1. BeZnGe₂N₄ [Ama2, orthorhombic]: HSE06 hybrid DFT (remark: doubtful: two programs disagree under PBEsol) formation enthalpy -0.40 eV/atom
2. In₃Bi₃SeS₇ [Cm, monoclinic]: DFT-LDA (remark: doubtful: it includes the strain energy of another functional's geometry) formation enthalpy -0.50 eV/atom
3. Mo3S2Se3Te [Cm], sheet, 1 layer: HSE06+D3(BJ) (remark: doubtful: it includes the strain energy of another functional's geometry) formation enthalpy -0.60 eV/atom
4. GaAl₄As₃Sb₂ [I4̄m2, tetragonal]: HSE06 hybrid DFT formation enthalpy -0.42 eV/atom
5. Zr3Te2Se [R32]: PET-OMAD-S (machine-learned potential) formation enthalpy -1.11 eV/atom
6. Sn₂GeS₂Se₄ [C2/m, monoclinic]: rVV10 formation enthalpy -0.28 eV/atom
7. TaNi₇As₂ [I4/mmm, tetragonal]: MACE-MPA-0 (machine-learned potential) formation enthalpy -0.26 eV/atom
8. Ba4PoI4 [C2/m]: DFT (PBEsol) formation enthalpy -1.71 eV/atom
9. TiZn [P4/mmm, tetragonal]: HSE06 hybrid DFT (remark: doubtful: it includes the strain energy of another functional's geometry) formation enthalpy -0.15 eV/atom
10. RbAgF₂ [R3̄m, rhombohedral]: HSE06 hybrid DFT (remark: doubtful: it includes the strain energy of another functional's geometry) formation enthalpy -1.92 eV/atom
11. GaAl₃As₂Sb₂ [Cm, monoclinic]: r2SCAN meta-GGA formation enthalpy -0.39 eV/atom
12. ordered Zr₀.₂₅Ti₀.₇₅Ni₂ [Immm, orthorhombic]: r2SCAN meta-GGA formation enthalpy -0.36 eV/atom
13. Ge2SbAsF10 [P1]: r2SCAN+rVV10 formation enthalpy -2.29 eV/atom
14. ScAgTe2 [R3m]: mBEEF (remark: doubtful: it includes the strain energy of another functional's geometry) formation enthalpy -0.94 eV/atom
15. GdCu2In [Fm-3m]: OFR2 (remark: doubtful: it includes the strain energy of another functional's geometry) formation enthalpy -0.31 eV/atom
16. In₂AlPAs₂ [I4̄m2, tetragonal]: DFT-LDA (remark: doubtful: it includes the strain energy of another functional's geometry) formation enthalpy -0.28 eV/atom
17. Ti₂Rh₃Cu [P3̄m1, trigonal]: PET-OMat-S (machine-learned potential) formation enthalpy -0.65 eV/atom
18. magnesium titanium trioxide (MgTiO₃) [P1̄, triclinic]: SevenNet-l3i5 (machine-learned potential) formation enthalpy -2.88 eV/atom; vs lab value: MgTiO3 (geikielite, rhombohedral, R-3): formation enthalpy = -1573 kJ/mol, or -3.2601 eV/atom (298 K)
19. LaPdCuGa [R3m, rhombohedral]: HSE06 hybrid DFT (remark: doubtful: it includes the strain energy of another functional's geometry) formation enthalpy -0.67 eV/atom
20. Ca₄Rh₄SnSi₂GeN₄ [Pm, monoclinic]: r2SCAN meta-GGA formation enthalpy -0.92 eV/atom
21. Mo₅Pt₄ [I4/mmm, tetragonal]: DFT-LDA (remark: doubtful: it includes the strain energy of another functional's geometry) formation enthalpy -0.23 eV/atom
22. Li2ReBr6 [P-31m]: r2SCAN meta-GGA (remark: not the ground state; doubtful: it includes the strain energy of another functional's geometry) formation enthalpy -1.16 eV/atom
23. B2 RhGa [Pm-3m]: r2SCAN meta-GGA formation enthalpy -0.73 eV/atom; vs lab value: formation enthalpy = -146 kJ/mol (give or take 0.024, by direct synthesis calorimetry)
24. Ti₃Te₂ [I4/mmm, tetragonal]: rVV10 formation enthalpy -0.47 eV/atom